Computed values

With GLLB-SC, we obtain for rock-salt rubidium iodide [Fm-3m] an electron band mass of 0.38 m_0. As measured, it has an electron mass of 0.72 m_e (polaron mass, cyclotron resonance). With LDA, we obtain for AsPSeTe2 [R3m] a lowest q = 0 optical phonon frequency ν_opt (minus sign if imaginary) of 61.77 cm-1. With PBE, we obtain for BiAlO4 [I-4] (remark: doubtful: it includes the strain energy of another functional's geometry) a relative energy vs. the P3221 polymorph of 12.15 meV atom⁻¹. With PET-OMAD-S (machine-learned potential), we obtain for ordered In0.25Ga0.75Sb [R3m] an isotropic shear modulus μ (Hill approximation) of 23.50 GPa, a polycrystalline Young's modulus (Hill) of 60.19 GPa, an elastic tensor component C11 of 81.74 GPa, an elastic tensor component C12 of 29.97 GPa, an elastic tensor component C13 of 24.44 GPa and an elastic tensor component C33 of 90.12 GPa. Calculations on WReO6 [P4/mmm] (-1.5% biaxial strain in the (110) plane) with WC yield a theoretical electronic band gap of 0.0 eV. With r²SCAN, we obtain for CrNbW2N4 [P3m1] a near-Fermi-level density of states (DOS, window half-width ≈ 0.4 eV) of 0.467 states/eV per atom. With PBEsol, we obtain for M'-type lutetium tantalate a volume per atom of 12 Å³ per atom. Experimentally, it has a volume of 11.92 Å³/atom (diffraction). With r²SCAN, we obtain for NaY2FeO6 [R-3] (+3% uniaxial strain along [0001], other dimensions held) an average nearest-neighbor distance ⟨dNN⟩ of 1.971 Å, a d_min(O–first shell) of 1.857 Å and a longest center-to-vertex distance in the O coordination polyhedron of 1.857 Å. With rigid-ion Morse (force field), we obtain for alumina [R3m] (-1% equibiaxial strain in (0001)) (remark: without LO-TO splitting) a top zone-centre optical mode of 890 cm-1. In the lab, unstrained Al2O3 (corundum, R-3c) shows a highest zone-centre phonon of 751 cm⁻¹ (ceramic, Raman backscattering). Calculations on ordered PtGe0.25Si0.75 [Pm] with LDA yield a near-Fermi-level density of states (DOS, window half-width ≈ 0.2 eV) of 0.231 states/eV per atom. Calculations on Ge3SSeTe [P3m1] with HSE06 (remark: doubtful: the step to a band edge, which was taken from another method's bands, may not hold here) yield a theoretical min. direct gap of 0.687 eV. Calculations on ordered Ba0.5Sr0.5Sn0.75Si1.25 [Cm] with PBE yield a ΔEf of -0.4 eV per atom. With PBE, we obtain for cubic barium zirconate [Pm-3m] a ΔEf of -3.5 eV per atom. In experiments on it, the formation enthalpy is -1780 kJ/mol (298 K, Barin's thermochemical tables). With SevenNet-0 (machine-learned potential), we obtain for NbWSi2 [Pmc2_1] an isotropic shear modulus μ (Hill approximation) of 50.49 GPa, a polycrystalline Young's modulus (Hill) of 139.8 GPa, a Poisson's ratio (Voigt–Reuss–Hill average) of 0.384, a polycrystalline P-wave velocity of 5.403 km/s, a transverse sound velocity vt of the polycrystalline aggregate of 2.344 km/s and a θD from elastic constants of 319.3 K. With rSCAN, we obtain for hexagonal La2O3 [P-3m1] (remark: doubtful) a mh* (harmonic average over directions) of 1.563 m_0. With PBEsol, we obtain for a sheet of Ge5SiP6 an electron band mass of 0.26 m_0. Calculations on Zn3S2Se [Cm] with r²SCAN yield a mean bond length between the Zn site and its 4 nearest neighbours of 2.375 Å. Calculations on CuZr [Cm] (-1% biaxial strain in the (100) plane) with PET-OMAD-S (machine-learned potential) yield a volume per atom of 17 Å³ per atom. With PBE+D3(BJ), we obtain for zirconium tetrachloride [P2/c] a ρ of 2.841 g/cm³, an a-axis length of 6.298 Å, a cell length b of 7.373 Å, a c of 6.194 Å, a lattice parameter β (conventional cell) of 108.7 deg and a mean bond length between the Zr site and its 6 nearest neighbours of 2.497 Å. As measured, it has a density of 2.8 g/cm³ (monoclinic) and a = 6.361, b = 7.407, c = 6.256 Å (X-ray diffraction, on the paper's own axes). With PBE, we obtain for MgPb2TeO6 [I4/mmm] a volume per atom of 13 Å³ per atom. Experiment gives MgPb2TeO6 (Fm-3m) a volume of 12.72 Å³/atom (diffraction). With PBEsol, we obtain for BaEuSn2O6 [P4/mmm] a maximum local spin moment of 6.552 μB. Calculations on Al2RhIr [P4/mmm] (-1% equibiaxial strain in (001)) with r²SCAN yield a volume per atom of 13 Å³ per atom. Calculations on ordered Hg0.2Zn0.8Se0.8Te0.2 [Imm2] (-2.4% equibiaxial strain in (001)) with PBEsol+D3 yield a mh* (harmonic average over directions) of 0.163 m_0, a strain-induced change in total energy of 5.594 meV atom⁻¹ and a ⟨σ∥⟩ (tension positive) of -1.560 GPa. With PBE+U, we obtain for Gd10CoSn3 [P63/mmc] an a-axis length of 10.09 Å and a c of 9.386 Å.